[r2SCAN] Ca9Ru2O9 (I4/mmm): bulk modulus = 124 GPa
[r2SCAN] Rb3GdMgHfO6 (C2): shear modulus = 51 GPa, Young's modulus = 130 GPa
[r2SCAN] NaMg2Ta3Re2 (P4/mmm): volume = 19.6 Å³ per atom
[r2SCAN+U] MoO3 (I-43m), (211) surface: surface energy = 0.32 J/m²
[r2SCAN] AlTiO3F (P4_2/m): shear modulus = 79 GPa, Young's modulus = 204 GPa
[r2SCAN, without spin-orbit coupling, over all directions] ZnHfN2 (P3m1): mean electron mass = 1.01 electron masses
[r2SCAN+rVV10] (100) LiGdHg6Cd4Te4Se8 surface (P1): surface energy = 0.26 J/m²
[r2SCAN] V2Sb (I4/mmm), elements: metals: energy of the cheapest swap of two unlike atoms = 3.60 eV
[r2SCAN] Cu2W4O11Te2 (Immm), neutral V_O, O-rich limit: defect formation energy = 3.68 eV
[HSE06] KNdCuWO6 (P2_1/m) (remark: 4f moments left out): largest atomic moment = 0.76 μB, magnetisation = 0.00 T, lead of parallel spins over the best other order = -5 meV per magnetic atom
[r2SCAN] KCaReO5 (P4/nmm): shear modulus = 15 GPa, Young's modulus = 40 GPa
[r2SCAN] (01-12) TiNbMo surface (P3m1): surface energy = 2.48 J/m²
[r2SCAN] NaTi4Ta14Re16Bi4 (P4/mmm): mean surface energy of the equilibrium shape = 0.67 J/m², share of the equilibrium shape on its main form of face = 82 %, flatness of the equilibrium shape = 8.74, elongation of the equilibrium shape = 1, sphericity of the equilibrium shape = 0.47
[r2SCAN+rVV10] (100) SrCaN surface (F-43m), alternative termination: surface energy = 0.63 J/m²
[r2SCAN] CaRh5P3 (P4/nmm): energy of formation = -0.91 eV per atom
[r2SCAN] Hf2N (I4_1/amd): density = 13.21 g/cm³, energy above competing phases = 40 meV/atom, cohesive energy = 7.16 eV/atom, states at Fermi level = 0.43 per eV per atom
[r2SCAN] MgH2 (P-3m1): shear modulus = 13 GPa, Young's modulus = 33 GPa
[r2SCANh] La2Mo3O12 (C2/c): calculated least direct gap = 4.95 eV, calculated band gap with spin-orbit coupling = 4.94 eV, density = 4.89 g/cm³, energy above competing phases = -7 meV/atom [observed: band gap = 3.6 eV (crystalline La2Mo3O12 with isolated MoO4 tetrahedra, powder, diffuse reflectance), density = 4.77 g/cm³ (289 K)]
[r2SCAN] Hg2Ta2O7 (Fd-3m): electronic permittivity by r2SCAN = 6.13
[r2SCAN+U] V7SiO20 (P-1): shear modulus = 17 GPa, Young's modulus = 39 GPa
[RPA, on RPBE's structures] (001) ZrRu2Si2 surface (I4/mmm), sites: 1: adsorption energy of H in the RPA = -0.23 eV
[r2SCAN+rVV10] Ba3SiO5 (I4/mcm): elongation of the equilibrium shape = 1.08, flatness of the equilibrium shape = 1, share of the equilibrium shape on its main form of face = 49 %, mean surface energy of the equilibrium shape = 0.97 J/m², formation energy of a 5 nm particle = -3.101 eV per atom, sphericity of the equilibrium shape = 0.93
[r2SCAN+rVV10] As2TeSe2 (Pnma): density = 5.48 g/cm³, cohesive energy = 2.84 eV/atom
[r2SCAN+rVV10] TiNb4Se10 (Pm): volume = 27.0 Å³ per atom
[r2SCAN+rVV10] BaAl2Te4 (Fddd): volume = 35.4 Å³ per atom [observed: BaAl2Te4 (P4/nbm): volume = 34.77 Å³/atom (diffraction)]
[r2SCAN+U] (021) CaV3O4 surface (Cmmm), on: cation: adsorption energy of CO on a metal or metalloid ion = -1.29 eV, adsorption energy of H2O on a metal or metalloid ion = -0.80 eV, adsorption energy of CO on a metal or metalloid ion less that of H2O = -0.49 eV
[r2SCAN] Co3Ni4Ga5 (P-3m1): largest atomic moment = 2.10 μB, magnetisation = 0.43 T, size of the spin polarisation at Fermi level = 23 %, lead of parallel spins over the best other order = 6 meV per magnetic atom
[PBEsol] W2Os3Ir3 (P2_1/m): net moment = 0.00 μB per atom
[r2SCAN] Al2O3 (R-3): bulk modulus = 191 GPa [observed: Al2O3 (phase not stated): bulk modulus = 251.2 GPa (adiabatic)]
[r2SCAN] In8Ge6O21(BO3)(PO4) (P1), (-212) surface (remark: may be polar): surface energy = 1.00 J/m²
[r2SCAN+rVV10] BiCoS (P2_13): net moment = 0.00 μB per atom
[r2SCAN] Ni5As3 (C2/c), (31-2) surface, no spin (remark: perhaps lowered by a distortion): surface energy = 0.81 J/m²